Computed values

We ran PBEsol+DMFT at 600 K, paramagnetic on T′-La2CuO4 (I4/mmm) (kelvin: 600) and found that its long-time local moment from DMFT is 0.2 μB and its largest instantaneous local magnetic moment along one axis from DMFT is 0.73 μB.
When TlScF4 (#127) is calculated with r2SCAN+rVV10, the volume is 16 Å³ per atom.
We ran HSE06 on Cu6PS5Br (#161) and found that its volume is 18 Å³ per atom. Experiment gives Cu6PS5Br (Cc) a volume of 17.41 Å³/atom (diffraction).
When Rb3RhO4 (#139) is calculated with r²SCAN, the volume is 20 Å³ per atom.
We ran r2SCAN+rVV10 on VMnNi6 (#123) and found that its volumetric mass density is 8.71 g/cm^3, its E_compound − E_competing phases is 32 meV/atom and its cohesive energy per atom is 4.92 eV atom⁻¹.
When HgAu2(CN)4 (#21) is calculated with r2SCAN+rVV10, the E_f is 0.5 eV atom⁻¹.
When Rh3O5F (#31) is calculated with PBE, the volumetric mass density is 6.87 g/cm^3, the E_compound − E_competing phases is 17 meV/atom, the cohesive energy per atom is 4.65 eV atom⁻¹ and the density of states at the Fermi energy is 0.73 per eV per atom.
We ran r²SCAN on Ca2CoNi2Rh (#12) and found that its max. atomic moment is 1.83 μB, its μ_0M_s is 0.27 T, its abs(P(EF)) is 26 % and its energetic preference for ferromagnetism over the lowest-lying alternative ordering is 42 meV per magnetic atom.